Calculated properties

Experimentally, BN (hexagonal, P63/mmc) has a highest zone-centre phonon of 1370 cm⁻¹ (Lorentz oscillator parameters from literature infrared data). LAK predicts that w-BN (P63mc) (remark: without LO-TO splitting) has a highest Γ-point phonon frequency of 1150 cm^-1.
CHGNet 0.3.0 (machine-learned potential) gives a two-dimensional crystal of Au2Se2Te a lowest zone-center optical phonon frequency (negative if imaginary) of -94.34 cm^-1.
As measured, MnBi2Te4 (R-3m) has an ordered moment of 4.04 μB (for Mn, 10 K, neutron powder diffraction). PBE+D3(BJ) predicts that MnBi2Te4 (R-3m) has a maximum site-projected spin moment of 4.170 μB.
In experiments on unstrained PbI2 (P-3m1), the band gap is 2.32 eV (298 K, direct). GW (G0W0@LDA) predicts that 2H-PbI2 (P-3m1) (-2.25% biaxial strain in the (0001) plane) has a computed band gap of 3.13 eV.
PBEsol+U predicts that MnZnTi2O6 (R3) (under +2.25% shear between [1-100] and [11-20]) has a magnetic moment of 0.50 μB per atom.
DFT-PBEsol gives Hf3ZrO8 (P-4m2) a lattice parameter a of 3.561 Å, a lattice constant c of 10.29 Å, a density ρ of 9.611 g/cm^3, a ⟨d_NN⟩ of 2.062 Å, a minimum first-shell distance around Zr of 2.070 Å and a first-shell Zr bond distance (max.) of 2.070 Å.
When BaRuO3 (R-3m) is measured, the volume is 13.78 Å³/atom (diffraction). DFT-PBEsol gives cubic BaRuO3 a volume of 12.5 Å³/atom.
SCAN gives Zn2SeS (P-4m2) (remark: doubtful; without LO-TO splitting) a highest Γ-point phonon frequency of 289 cm^-1.